hexagonal PbMgSeTe (P63mc) by GLLB-SC -> computed energy band gap 2.28 eV
monoclinic Rb2AlGaS4 (C2), 1/1 SL by hybrid DFT (HSE06) -> computed energy band gap 4.08 eV
trigonal NiIr2Si2 (P-3m1) by DFT (PBEsol) -> computed energy band gap 0.00 eV
Co2Cu3Pd3 (Pmmn), 2 + 2 superlattice by hybrid DFT (HSE06) -> computed energy band gap 0.00 eV
Ta2Pd (P4/nmm) by DFT (LDA) -> computed energy band gap 0.00 eV
pyrite-type ruthenium dioxide by revTPSS -> computed energy band gap 0.00 eV; vs lab value: RuO2 (phase not stated): band gap 0 eV (metallic, no gap)
monoclinic Hf2CoSb (P21/m) by hybrid DFT (HSE06) -> computed energy band gap 0.00 eV
Cu4InSb (F-43m) by M06-SX -> computed energy band gap 0.00 eV
trigonal Cs3RbK2Bi2 (P3m1) by DFT (PBEsol) -> computed energy band gap 0.00 eV
SrCaCo4Ga4 (F222), 1 + 1 superlattice by hybrid DFT (HSE06) -> computed energy band gap 0.40 eV
tetragonal MnFePt2Ni4 (P-4m2), 1/1 SL by PBEsol+DMFT -> computed energy band gap 0.00 eV
tetragonal CdPbP2 (I-42d) by BLYP -> computed energy band gap 0.00 eV
1T-PtSe2 (P-3m1) by r²SCAN+D3(BJ) -> computed energy band gap 0.00 eV; vs lab value: PtSe2 (1T, P-3m1): band gap 0.62 eV (film, bilayer, scanning tunneling spectroscopy)
MgYCuAsP (P3m1), 2 + 2 superlattice by DFT (r2SCAN) -> computed energy band gap 0.33 eV
tetragonal Ti2Fe2Ir2AlGa (P-4m2), 1/1 SL by DFT (r2SCAN) -> computed energy band gap 0.41 eV
tetragonal perovskite lead titanate by BLYP -> computed energy band gap 1.99 eV
L12 MnNi3 by LDA (VWN) -> computed energy band gap 0.00 eV; vs lab value: band gap 0 eV (ordered fcc, metallic, no gap)
CsAuHgTe2 (Cmme) by DFT (r2SCAN) -> computed energy band gap 1.00 eV
orthorhombic copper germanium sulfide (Cu2GeS3) (Imm2) by HLE17 -> computed energy band gap 0.19 eV; vs lab value: Cu2GeS3 (Cc): band gap 1.59 eV (exciton photoluminescence)
In2O3 (P-3m1) by hybrid DFT (HSE06) -> computed energy band gap 2.16 eV; vs lab value: In2O3 (cubic, Ia-3): band gap 2.6 eV (indirect, forbidden)
Mn2SSe2, sheet, two layers, parallel, Se over Se by hybrid DFT (HSE06) -> computed energy band gap 0.00 eV
monoclinic ZnCdTaN3 (Cm), 2/2 SL by DD-PBE0 -> computed energy band gap 2.56 eV
tetragonal CuInSeS (P-4), 2/2 SL by DFT (PBEsol) -> computed energy band gap 0.00 eV; vs lab value: CuInSeS (alloy, I-42d): band gap 1.2 eV
orthorhombic MoWBC2 (Pmm2), 2/2 SL by optPBE-vdW -> computed energy band gap 0.00 eV
cubic Mn2CoAl (F-43m) by hybrid DFT (HSE06) -> computed energy band gap 0.00 eV
rhombohedral Cr3Mo3Ge2 (R-3), 2/2 SL by DFT (r2SCAN) -> computed energy band gap 0.00 eV
rhombohedral TaNbS4 (R3m), 1/1 SL by HISS -> computed energy band gap 0.00 eV
tetragonal RbKBa2P2 (P-4m2), 2/2 SL by hybrid DFT (HSE06) -> computed energy band gap 1.67 eV
tetragonal LiHg2InSe2S2 (P-4), 2/2 SL by TASK -> computed energy band gap 1.68 eV
tetragonal SiGeO4 (I-4), 1/1 SL by GW (G₀W₀@r²SCAN) -> computed energy band gap 8.32 eV
M-yttrium niobate by DFT (LDA) -> computed energy band gap 3.64 eV; vs lab value: band gap 4.56 eV (monoclinic fergusonite, powder, 300 K, diffuse reflectance)
monoclinic Zr8TeSe2S (Cm), 1/1 SL by GFN1-xTB (tight binding) -> computed energy band gap 0.00 eV